Q: What does HSE12 give for La2Ag3AuSi4 (space group C222)?
A: The D(E) averaged from about 0.2 eV below to about 0.2 eV above EF is 0.185 states/eV per atom.

Q: What does PBEsol0 give for In5GaP5As (space group P3m1)?
A: The computed lowest direct band-gap energy E_dir is 1.521 eV.

Q: What does PET-OMat-S (machine-learned potential) give for LaYAl2 (space group P4/mmm)?
A: The frequency of the lowest Γ-point optical mode (negative values denote imaginary frequencies) is 92.67 cm⁻¹.

Task: estimate the r²SCAN result for SnGeO4 (space group I-4m2) (at 15 GPa).
Answer: mean atomic volume 11.2 Å³ per atom

Task: estimate the HSE06 result for Ba2CuZnO4 (space group P4/mmm).
Answer: ΔHf -1.77 eV/atom

Task: estimate the GAM result for Rb2AuI (space group R-3m).
Answer: ΔHf -0.96 eV/atom

Q: What does rVV10 give for Sb2S2Se (space group R-3m) (under biaxial strain of -2.25% in the (0001) plane) (remark: without LO-TO splitting)?
A: The highest-frequency Γ mode without LO–TO splitting is 273 cm⁻¹.

Q: What does r²SCAN give for LiCuZn2 (space group Immm)?
A: The density is 6.557 g cm⁻³, the mean NN distance is 2.546 Å, the lattice parameter a is 4.142 Å, the unit-cell parameter b is 4.145 Å, the c-axis length is 5.937 Å and the average nearest-neighbor distance at the 12-coordinate Li site is 2.676 Å.

Q: What does r²SCAN give for BiNbO4 (space group C2/c) (+1% biaxial strain in the (001) plane) (remark: without LO-TO splitting)?
A: The highest-frequency Γ mode without LO–TO splitting is 767 cm⁻¹.
In the lab, unstrained BiNbO4 (Pnna) shows a highest zone-centre phonon of 894 cm⁻¹ (powder, Raman scattering at room temperature).

Task: estimate the PBEsol result for VWCN (space group P3m1) (+1.6% strain applied along the [11-20] axis).
Answer: mean atomic volume 9.5 Å³ per atom

Q: What does optPBE-vdW give for AgHg2BSe4 (space group I-4) (under biaxial strain of -0.8% in the (001) plane)?
A: The mean atomic volume is 25.3 Å³ per atom.

Q: What does rVV10 give for Mg2Al2S2Se3 (space group P-3m1) (-3% uniaxial strain along [1-100])?
A: The strain energy per atom is 5.526 meV/atom and the uniaxial stress (+ tensile, − compressive) is -2.561 GPa.

Task: estimate the OFR2 result for MoNbAl2 (space group P4/mmm).
Answer: ΔHf -0.21 eV/atom

Task: estimate the PET-OMat-S (machine-learned potential) result for antiferrodistortive strontium titanate.
Answer: mean atomic volume 12.2 Å³ per atom
Experiment gives it a volume of 11.84 Å³/atom (diffraction).

Q: What does HSE06 give for TaRu3 (space group P63/mmc)?
A: The mean atomic volume is 14.3 Å³ per atom.

Task: estimate the SevenNet-l3i5 (machine-learned potential) result for Mg2SnGeO6 (space group R3) (remark: without LO-TO splitting).
Answer: highest-frequency Γ mode without LO–TO splitting 637 cm⁻¹